First-principles data

Compound & Symmetry & Case & Theory & Remark & Result & experiment \\
\hline
MnTa₄ & I4/m & - & PET-OMat-S (machine-learned potential) & - & lowest Γ-point phonon frequency excluding acoustic modes (imaginary reported as negative) 110.0 1/cm & - \\
Au2CdGeSe2Te2 & Fmm2 & on the lattice of Ag2CdGeSe2Te2 & DFT (PBEsol) & - & DOS near EF (about ±0.2 eV) 0.165 states/eV per atom & - \\
ordered SrMg₀.₅Cd₁.₅ & Cm & - & DFT (PBEsol) & doubtful: two programs disagree under PBEsol & average volume per atom 28 Å^3/atom & - \\
stannite Cu2CdGeSe4 & I-42m & -1.2% uniaxial strain along [110] & r2SCAN meta-GGA & - & lattice parameter a 5.742 Å; lattice parameter c 11.18 Å; ρ_calc 5.662 g/cc; mean nearest-neighbor separation 2.436 Å; shortest center-to-vertex distance in the Cu coordination polyhedron 2.406 Å; largest Cu–ligand distance in the first coordination shell 2.409 Å & unstrained Cu2CdGeSe4 (I-42m): a = 5.75 Å; unstrained Cu2CdGeSe4 (stannite, I-42m): density 5.707 g/cm³ (300 K, X-ray) \\
YGeNO₂ & I2₁2₁2₁ & in the YTiNO₂ lattice & HSE06 hybrid DFT & - & computed band-gap energy 1.8 eV & - \\
C₆H₈N₂O₂ & P2₁/c & external pressure of 8 GPa & r²SCAN+rVV10 & - & average volume per atom 7 Å^3/atom & C6H8N2O2 (P21/c) at ambient pressure: volume 9.31 Å³/atom (293 K, diffraction) \\
BiTiBaNaO₆ & F4̄3m & -1% equibiaxial strain in (001) & BLYP & doubtful & hole eff. mass (directional harmonic avg.) 1.369 mₑ & - \\
InPd₂Zr₂As & I4̄2d & - & r2SCAN meta-GGA & - & Debye temperature from elastic constants 315.5 K & - \\
RuRbCsCl₄Br₂ & I4̄m2 & - & MS-PBEl & doubtful: it includes the strain energy of another functional's geometry & formation enthalpy -1.1 eV per atom & - \\
GaCo₃Mn₅Nb₃ & P3m1 & - & HSE06 hybrid DFT & - & average volume per atom 12 Å^3/atom & - \\
MnMg₄Se₄Te & I4̄ & - & DFT (PBEsol) & - & hole eff. mass (directional harmonic avg.) 0.488 mₑ; modulus of rigidity (Hill average) 13.63 GPa; E_VRH 37.25 GPa; C11 61.71 GPa; C12 36.82 GPa; C13 41.18 GPa & - \\
Sr2TiSnO6 & Fm-3m & - & r2SCAN meta-GGA & doubtful & average electron effective mass 3.30 mₑ & - \\
Zn₅CoSc₆ & Immm & - & DFT (PBEsol) & - & computed band-gap energy 0.0 eV & - \\
SnInCu & F4̄3m & - & DFT (PBEsol) & - & formation enthalpy 0.0 eV per atom & - \\
AuLiH₂S₂ & Pm & external pressure of 12 GPa & DFT (PBEsol) & - & average volume per atom 12 Å^3/atom & - \\
HfZrSTeSe2 & Pm & - & HSE03 & - & computed direct band gap 0.546 eV & - \\
TlInF₆ & R3̄ & - & DFT (PBEsol) & - & K0 17 GPa & - \\
ScHSSe & Cmc2₁ & - & HSEsol & - & computed direct band gap 2.393 eV & - \\
ordered WSTe₀.₇₅Se₀.₂₅ & Cm & -1.6% uniaxial deformation along [010] & r²SCAN+D3(BJ) & doubtful: the gap is so narrow that the bands may be crossed or inverted & computed band-gap energy 0.0 eV & - \\
Ti₂SrEuO₆ & I4̄2m & -1.5% equibiaxial strain in (001) & DFT (PBEsol) & - & net magnetization 0.7 Bohr magnetons per atom & - \\
Al₆NiPtTi₄ & Imm2 & (001) plane strained biaxially by +1%, remaining dimensions unchanged & r2SCAN meta-GGA & - & DOS near EF (about ±0.4 eV) 0.672 states/eV per atom; strain energy 2.982 meV per atom; average in-plane stress (tensile positive) 3.027 GPa & - \\
Cu2Ag & C2/m & - & PET-OMat-S (machine-learned potential) & - & K0 119 GPa & - \\
Ni₇Mn & Cmmm & - & PBEsol+DMFT & - & maximum long-time d-shell magnetic moment in the paramagnetic phase 3.387 μB; instantaneous d-shell moment (maximum over sites) 3.582 μB & - \\
InPt₂Cr & P4/mmm & (001) plane strained biaxially by +2.4%, remaining dimensions unchanged & DFT-LDA & - & net magnetization 0.0 Bohr magnetons per atom & - \\